Simulation summary

With r2SCAN, we obtain for chalcopyrite silver gallium disulfide (under uniaxial strain of +1.2% in the [110] direction) a mean atomic volume of 22 Å³/atom. As measured, unstrained AgGaS2 (I-42d) has a volume of 21.30 Å³/atom (diffraction). With GAM, we obtain for LaYO<sub>2</sub> [R-3m] (at 3 GPa) a mean atomic volume of 21 Å³/atom.